First-principles data

| Crystal | Symmetry | System | measured | Method | Remark | Result |
|---|---|---|---|---|---|---|
| 4H-Ge | P6<sub>3</sub>/mmc | - | Ge (Fd-3m): highest zone-centre phonon = 300 cm⁻¹ (at room temperature, by Raman spectroscopy, on intrinsic Ge) | DFT-PBEsol | without LO-TO splitting | highest zone-center phonon frequency 283 cm-1 |
| ordered Ga<sub>0.875</sub>Al<sub>0.125</sub>Sb | Pmm2 | - | - | HSE06@PBE | - | calculated smallest direct gap 0.790 eV |
| Ti4Cr2AlSn | R-3m | on the lattice of Ti4Mo2AlSn | - | DFT-PBE | - | mean distance to the nearest neighbour 2.717 Å; mean distance from the Cr site to its 14 nearest neighbours 2.968 Å |
| B2 AlNi | Pm-3m | (110) in-plane biaxial strain of -1.6% | unstrained AlNi (Pm-3m): volume = 11.96 Å³/atom (diffraction) | DFT-PBE | - | volume 11.9 Å³/atom |
| AuKO<sub>2</sub> | Cmcm | under uniaxial strain of +2% in the [001] direction, other dimensions fixed | - | DFT-PBE | - | mean distance to the nearest neighbour 2.210 Å; shortest distance from K to its first shell of neighbours 2.738 Å; longest distance from K to its first shell of neighbours 2.944 Å |
| AlYIn<sub>2</sub>N<sub>4</sub> | P3m1 | - | - | DFT-PBE | - | lowest optical phonon at the zone centre (negative if imaginary) 58.83 cm⁻¹ |
| NbP | I4<sub>1</sub>md | (001) in-plane biaxial strain of +1.5% | - | DFT-PBEsol | - | volume 15.8 Å³/atom |
| VTiO<sub>4</sub> | I-4m2 | under uniaxial strain of -3.6% in the [001] direction | - | MACE-MPA-0 (machine-learned potential) | - | volume 11.5 Å³/atom |
| wurtzite CdS | - | under uniaxial strain of +2.4% in the [0001] direction | unstrained CdS (P63mc): volume = 25.12 Å³/atom (diffraction) | PET-OMAD-S (machine-learned potential) | - | volume 25.0 Å³/atom |
| cubic CdRbF<sub>3</sub> | - | - | - | DFT-PBEsol | - | mean electron effective mass 0.42 m_e |
| ordered Ta<sub>0.5</sub>Nb<sub>0.5</sub>O<sub>2</sub> | Pmmm | under uniaxial strain of +0.5% in the [010] direction | - | rev-vdW-DF2 | - | density of states within about 0.4 eV of the Fermi level 0.410 states/eV per atom |
| anatase HfO2 | I41/amd | - | - | DFT (LDA) | doubtful: it includes the strain energy of another functional's geometry | energy relative to the fluorite structure 16.02 meV/atom |
| ordered Ge<sub>0.25</sub>Si<sub>0.75</sub> | P3m1 | - | - | DFT-PBEsol | - | hole mass (harmonic mean over directions) 0.198 m_e |
| cubic Ag<sub>2</sub>O | - | - | - | LDA+U | - | lowest optical phonon at the zone centre (negative if imaginary) 40.17 cm⁻¹ |
| Ga2AlP2As | I-4m2 | - | - | GFN1-xTB (tight binding) | - | lowest optical phonon at the zone centre (negative if imaginary) 72.09 cm⁻¹ |
| GaInTe<sub>3</sub> | Cm | - | - | HSE06@PBE | - | calculated band gap 0.51 eV |